Substitutional Te on the Hf site (TeHf) in tetragonal perovskite strontium hafnium oxide (x_Te = 12.5%) was studied in HSE06 (remark: doubtful: the cell's symmetry or starting geometry may have kept it from a lower structure), where its lattice parameter a equals 5.763 Å, its c equals 8.325 Å, its mean distance between the dopant and its 6 nearest neighbours equals 2.140 Å and its relative change in volume per atom equals 1.048 %.

Within r2SCAN+D3(BJ), substitutional Sc on the Ga site (ScGa) in GaS (gallium monosulfide) (space group R-3m, rhombohedral) (substitution level 1/14) is found to have a lattice parameter a of 3.638 Å, a c of 22.65 Å, a mean distance between the dopant and its 4 nearest neighbours of 2.540 Å and a relative change in volume per atom of 0.242 %.

Substitutional Sr on the Zr site (SrZr) in Co₂ZrSi₂ (space group I4/mmm, tetragonal) (substitution level 1/5) was studied in r2SCAN, where its lattice parameter a equals 3.771 Å, its c equals 9.634 Å, its mean distance between the dopant and its 16 nearest neighbours equals 3.014 Å and its relative change in volume per atom equals 3.137 %.

Within r2SCAN, Nb₃TiC₂Ge₂ (space group P3m1, trigonal) is found to have a lattice parameter a of 3.198 Å and a c of 12.74 Å.

Within PBEsol, substitutional Ru on the Ir site (RuIr) in Mn₂IrCo₂PtAl₂ (space group P-4m2, tetragonal) (substitution level 1/4) is found to have a lattice parameter a of 4.149 Å, a c of 5.858 Å, a mean distance between the dopant and its 8 nearest neighbours of 2.514 Å and a relative change in volume per atom of -0.378 %.

Within PBEsol, GdTe₂ (gadolinium ditelluride) (space group P4/nmm, tetragonal) is found to have a lattice parameter a of 4.391 Å, a c of 8.833 Å, a mass per unit volume of 8.045 g/cm3, a mean NN distance of 3.148 Å and an average bond length from Gd to its 9 closest atoms of 3.230 Å.

Substitutional Ga on the Au site (GaAu) (next to 8 Au and 6 Mg) in Mg₂Au₄Sn (space group C2/m, monoclinic) (substitution level 1/24) was studied in PBEsol, where its lattice parameter a equals 8.164 Å, its b equals 4.606 Å, its c equals 14.37 Å, its mean distance between the dopant and its 14 nearest neighbours equals 2.976 Å and its relative change in volume per atom equals -0.225 %.

Within HSE06, rhombohedral barium metatitanate is found to have a lattice parameter a of 5.664 Å and a c of 6.984 Å. In the lab, it shows a = 5.655, c = 6.955 Å (diffraction).

VNi2Zn (space group P4/mmm) was studied in r2SCAN, where its lattice parameter a equals 2.565 Å and its c equals 7.040 Å.

Within rVV10, substitutional Ta on the Nb site (TaNb) in ZrNbTe₄ (space group P-3m1, trigonal) (substitution level 1/4) is found to have a lattice parameter a of 3.865 Å, a c of 13.66 Å, a mean distance between the dopant and its 6 nearest neighbours of 2.851 Å and a relative change in volume per atom of 0.252 %.

Substitutional I on the S site (IS) in GeS₂ (germanium disulphide) (space group P4₂/nmc, tetragonal) (substitution level 1/16) was studied in r2SCAN+D3(BJ), where its lattice parameter a equals 3.523 Å, its c equals 11.35 Å, its mean distance between the dopant and its 2 nearest neighbours equals 2.709 Å and its relative change in volume per atom equals 5.878 %.

Within HSE06, substitutional H on the O site (H_O) (next to 1 V) in cubic zirconium pyrovanadate (space group Pa-3, cubic) (substitution level 1/28) is found to have a lattice parameter a of 8.884 Å, a mean shortest interatomic distance from the doping site of 1.678 Å and a relative change in volume per atom of -0.167 %.

Within r2SCAN, substitutional Sc on the Ti site (ScTi) in half-Heusler TiRhSb (substitution level 1/8) is found to have a lattice parameter a of 6.128 Å, a mean distance between the dopant and its 4 nearest neighbours of 2.717 Å and a relative change in volume per atom of 1.148 %.

Within r2SCAN, Cu3Mo2O9 (space group P-1) is found to have a lattice parameter a of 7.309 Å, a b of 7.759 Å and a c of 8.056 Å.

Substitutional Sb on the Si site (SbSi) (site 2 of 3) in Fe₁₁Si₅ (space group Pm-3m, cubic) (substitution level 1/10) was studied in PBEsol, where its lattice parameter a equals 5.551 Å, its mean distance between the dopant and its 8 nearest neighbours equals 2.501 Å and its relative change in volume per atom equals 2.688 %.

Within r2SCAN, Co2N (space group Pnnm) is found to have a lattice parameter a of 4.207 Å, a b of 4.559 Å, a c of 2.798 Å, a mass per unit volume of 8.163 g/cm3, a mean NN distance of 1.864 Å and an average bond length from N to its 6 closest atoms of 1.878 Å. Experimentally, it has a = 4.606 Å (X-ray powder photographs, on the paper's own axes) and a density of 7.66 g/cm³ (X-ray density).

Substitutional Sb on the Sn site (SbSn) in chalcopyrite cadmium tin diarsenide (substitution level 1/8) was studied in r2SCAN (remark: doubtful: the k-mesh, or the interpolation on it, may be too coarse), where its lattice parameter a equals 6.200 Å, its c equals 11.93 Å and its relative change in volume per atom equals 0.674 %.

Within r2SCAN, In₂NP (space group Cm, monoclinic) is found to have a lattice parameter a of 14.27 Å, a b of 3.851 Å and a c of 9.168 Å.

Substitutional Rh on the Ti site (RhTi) in LT-TiPtGe (substitution level 1/8) was studied in r2SCAN, where its lattice parameter a equals 5.952 Å, its mean distance between the dopant and its 4 nearest neighbours equals 2.592 Å and its relative change in volume per atom equals 0.239 %.

Substitutional Co on the Fe site (CoFe) (site 1 of 3) in Fe₃PtPdNi₁₁ (space group Pmm2, orthorhombic) (substitution level 1/6) was studied in r2SCAN, where its lattice parameter a equals 3.579 Å, its b equals 7.116 Å, its c equals 7.164 Å, its mean distance between the dopant and its 12 nearest neighbours equals 2.531 Å and its relative change in volume per atom equals -0.225 %.

Within r2SCAN, substitutional Zr on the Nb site (ZrNb) in NbPt (space group P4/mmm, tetragonal) (substitution level 1/16) is found to have a lattice parameter a of 2.810 Å, a c of 4.116 Å, a mean distance between the dopant and its 12 nearest neighbours of 2.876 Å and a relative change in volume per atom of 0.598 %.

Within r2SCAN, substitutional Co on the Al site (CoAl) in AgCdAlTe₃ (space group Cm, monoclinic) (substitution level 1/6) is found to have a lattice parameter a of 14.92 Å, a b of 4.392 Å, a c of 6.504 Å, a mean distance between the dopant and its 4 nearest neighbours of 2.599 Å and a relative change in volume per atom of -0.849 %.

A (100)-oriented film of LaPtRhGe₂ (approximately 8 Å thick, indexed in the unit cell of the ordered structure) was studied in PBEsol, where its lattice parameter a equals 4.267 Å, its b equals 10.22 Å, its mean NN distance equals 2.581 Å and its distance between the outermost atomic planes equals 6.872 Å.

Within r2SCAN, RuCu3O6 (space group R-3) is found to have a lattice parameter a of 8.737 Å and a c of 9.132 Å.